First-principles data

Within LDA, CoAl₇ in No. 47 (+0.5% (001) biaxial strain) is found to have an atomic volume of 14.3 Å^3/atom.
PbGe₂SnTe₅ in No. 156 (ε_biax = +2% in the (0001) plane, all other strains zero) was studied in rev-vdW-DF2, where its calculated band gap equals 0.00 eV.
filled skutterudite LaRu₄P₁₂ (uniaxial [001] strain of -1%) was studied in r²SCAN, where its electronic density of states near the Fermi level (within about 0.4 eV) equals 0.202 states/eV per atom, its elastic strain energy equals 1.264 meV/atom and its tension-positive uniaxial stress equals -2.652 GPa.
GeSnO₃ in No. 38 was studied in SevenNet-l3i5 (machine-learned potential), where its lowest q = 0 optical phonon frequency ν_opt (minus sign if imaginary) equals -225.5 cm⁻¹.
Within PBEsol, Au₂GeS₃ in No. 43 is found to have a hole conductivity effective mass (directional harmonic mean) of 0.859 mₑ and a relative total energy (Cc phase taken as zero) of -25.13 meV/atom.
Within PBE+D3(BJ), RbAlPBr in Cc (+1% biaxial strain in the (100) plane) is found to have a hole conductivity effective mass (directional harmonic mean) of 2.080 mₑ, an elastic strain energy of 0.588 meV/atom and an average in-plane stress (tensile positive) of 0.323 GPa.
Li₂Ca in No. 227 was studied in MACE-MPA-0 (machine-learned potential), where its atomic volume equals 28.3 Å^3/atom. In the lab, it shows a volume of 28.94 Å³/atom (diffraction).
Within PBE, cubic BaTiO3 in Pm-3m (-2.4% uniaxial strain along [110], other dimensions held) is found to have a mean nearest-neighbour distance of 2.152 Å, a minimum first-shell distance around O of 1.989 Å and a maximum first-shell bond length around oxygen of 2.013 Å.
Fe3Co3Ni4 in P4mm (+1% uniaxial strain along [001]) was studied in PBE, where its mean strain normal to the load axis equals -0.326 %.
paraelectric hexagonal YMnO₃ (FM) was studied in PBEsol, where its length of lattice vector a equals 3.565 Å, its unit-cell parameter c equals 11.17 Å, its density equals 5.183 g/cm³ and its mean nearest-neighbour distance equals 1.976 Å. As measured, YMnO3 (hexagonal, P63cm) has a density of 5.14 g/cm³ (single crystal).
Within PBEsol, rock-salt ZrN in No. 225 (uniaxial [001] strain of +2.25%) is found to have an atomic volume of 12.0 Å^3/atom. In the lab, unstrained ZrN (Fm-3m) shows a volume of 11.99 Å³/atom (diffraction).
Within PBE, ScInN₂ in No. 166 is found to have a lowest q = 0 optical phonon frequency ν_opt (minus sign if imaginary) of 123.2 cm⁻¹.
Within PBE+U, BaMn₄O₆ in No. 115 is found to have a ΔH_f of -1.92 eV per atom.
NbMoRu3Co3 in Pm was studied in SevenNet-l3i5 (machine-learned potential), where its modulus of rigidity (Hill average) equals 41.77 GPa and its VRH Young's modulus equals 118.5 GPa.
Within PBE, TiWCo₄ in No. 216 is found to have an electronic density of states near the Fermi level (within about 0.2 eV) of 1.596 states/eV per atom, a spin polarisation near the Fermi level of -15.73 % and a maximum local spin moment of 0.413 μB.
GaN (+2% (0001) biaxial strain) was studied in HSE06@PBE, where its calculated band gap equals 2.92 eV. Measurements on unstrained GaN (hexagonal, P63mc) find a band gap of 3.4 eV.
La₂ScAlO₆ in No. 123 was studied in PBE, where its length of lattice vector a equals 3.973 Å, its unit-cell parameter c equals 7.816 Å, its density equals 6.001 g/cm³ and its mean nearest-neighbour distance equals 2.092 Å.
PdNiSi₄ in No. 166 was studied in MACE-MPA-0 (machine-learned potential) (remark: doubtful: it relaxed to a cell whose proportions differ from the given one's by over 8%), where its bulk modulus K equals 147 GPa.
Pb₄S₃Se in No. 65 was studied in PBE, where its atomic volume equals 27.8 Å^3/atom.
MoVS₂Se₂ in No. 156 (+2.4% (0001) biaxial strain) was studied in PBE+D3(BJ), where its relative change in the (0001) interplanar spacing equals -1.027 %.
Na₂Mg₂CTe in No. 25 was studied in PBEsol, where its ΔH_f equals 0.10 eV per atom.
TiNbCo₃Al₃ in No. 166 was studied in SCAN, where its electronic density of states near the Fermi level (within about 0.2 eV) equals 0.416 states/eV per atom.
Within PET-OMat-S+D3(BJ) (machine-learned potential), ZrO₂ in No. 137 is found to have a lowest q = 0 optical phonon frequency ν_opt (minus sign if imaginary) of 110.0 cm⁻¹.
Within r²SCAN, Sn₂CGe in No. 115 (pressurized to 6 GPa) is found to have a length of lattice vector a of 3.846 Å, a unit-cell parameter c of 5.546 Å, a density of 6.519 g/cm³, a mean nearest-neighbour distance of 2.311 Å, a minimum first-shell distance around Ge of 2.513 Å and a maximum first-shell bond length around germanium of 2.513 Å.
SnO in No. 36 (pressurized to 2 GPa) was studied in LDA (remark: doubtful), where its calculated band gap equals 0.92 eV. Measurements on SnO (P4/nmm) at ambient pressure find a band gap of 0.7 eV.
Fe2PtNi in P2/m (+1.5% biaxial strain in the (001) plane, other dimensions held) was studied in PBE, where its magnetic moment equals 1.63 μB per atom.
Within PBE, ZrNbTi₂O₈ in No. 21 (+1.6% (010) biaxial strain) is found to have an atomic volume of 13.0 Å^3/atom.
HfTi₂RuO₈ in No. 6 was studied in r²SCAN, where its density equals 6.317 g/cm³, its mean nearest-neighbour distance equals 1.964 Å, its length of lattice vector a equals 4.632 Å, its cell parameter along the b axis equals 3.080 Å, its unit-cell parameter c equals 9.274 Å and its β (conventional cell) equals 90.32 degrees.
AuScBr₄ in No. 12 was studied in PBE+D3(BJ), where its atomic volume equals 29.3 Å^3/atom.
A 2D sheet of TiSeTe was studied in HSE06, where its calculated band gap equals 0.88 eV.
Zn₃SiO₅ in No. 129 (+1% (001) biaxial strain) was studied in PET-OMAD-S (machine-learned potential), where its elastic strain energy equals 1.271 meV/atom and its average in-plane stress (tensile positive) equals 1.900 GPa.
α-Si3N4 in P31c was studied in HSE06@PBE, where its calculated band gap equals 6.13 eV. Experiment gives it an optical gap of 5.6 eV (powder, diffuse reflectance edge).